Computed values

crystal  symmetry  case  theory  calculated band gap [eV]  experiment
4H-ZnS  P63mc, #186  started as P63mc  HSE06  3.27  band gap 3.85 eV (4H)
K2TeOF4  Cmcm, #63  at 1.5 GPa  PBEsol  4.76  -
Rb2LiVS4  Fddd  on the lattice of Cs2LiVS4  TPSS  1.79  -
MgCdGa2Al2O8  Imm2  +2% uniaxial strain along [100], other dimensions held  HSE06@PBE  4.34  -
InAlN2  P3m1, #156  -  r2SCANh  1.28  Al0.5In0.5N (alloy, wurtzite, P63mc): optical gap 2.56 eV (film, sputtered on sapphire, degenerate n-type 10^20-10^21 cm-3, Burstein-Moss shifted)
HfZr2TiSi4  Pm, #6  -3% biaxial strain in the (001) plane  PBE  0.00  -
WMoSe3Te  P3m1, #156  -0.75% uniaxial strain along [1-100]  LDA  0.63  -
rhombohedral Al4C3  R-3m, #166  -  HSEsol  2.15  band gap 2.3 eV (single crystal, optical absorption)
SnZnS2  P-6m2, #187  on the lattice of PbZnS2  LDA  0.38  -
wurtzite BP  P63mc, #186  -  GW (G0W0@PBE)  1.70  BP (F-43m): band gap 2.0 eV (298 K)
BAl2As3  P3m1, #156  -  PBE0@PBE  1.83  -
LiOsO3  R-3c, #167  +1.5% biaxial strain in the (0001) plane  RPBE  0.00  -
LuNaSSe  I41md  -  PBE0+D3(BJ)-ATM  3.58  -
WMoSb2  P-6m2  +0.8% biaxial strain in the (10-10) plane  PBE  0.00  -
tetragonal perovskite PbTiO3  -  +1.6% biaxial strain in the (001) plane, other dimensions held  GW (G0W0@PBE)  3.28  -
4H-SiC  -  -  HSE06@PBE  3.20  band gap 3.23 eV (4H, approximate)
CsRb3H4  Pm-3m, #221  +1.5% uniaxial strain along [110], other dimensions held  PBE  2.49  -
WVS2Se2  P3m1, #156  on the lattice of WMoS2Se2  LDA  0.00  -
Cr2SSe  P3m1, #156  on the lattice of Mn2SSe  PBEsol  0.00  -
SrGaSiH  P3m1, #156  -  GW (G0W0@LDA)  0.94  -
TaVF  Cm, #8  -  r2SCAN  0.00  -
Si2SSe3  C2, #5  -  LAK  2.97  -
HfGeTiO6  P3m1, #156  -  LDA  1.54  -
ZrS  P4/nmm  -  revPBE  0.00  ZrS (NaCl type, Fm-3m): band gap 0 eV (a metal, no gap)
Ba8Pb2AsP  Amm2, #38  -  PBE  0.00  -
ScSr2TaO6  Pmm2, #25  +1.5% uniaxial strain along [100]  SCAN  1.69  -
PbCd2SSe2  Imm2, #44  -  PBE  1.55  -
CuWS3Se  P3m1, #156  at 3 GPa  rev-vdW-DF2  0.00  -
CuPt-ordered InGaAs2  R3m  -  HSE06  0.20  Ga0.5In0.5As (alloy): band gap 0.8 eV (polycrystal, 100 K, direct, n = 5e16 to 2.5e18 cm-3, photoconductivity)
Ca3Zn6As3BiP2  P31m, #157  -  TPSS  0.42  -
Mo2SSe2Te  P3m1, #156  +0.75% biaxial strain in the (0001) plane  PBE+D3(BJ)  0.34  -
SbBN2  P3m1, #156  -  rev-vdW-DF2  0.69  -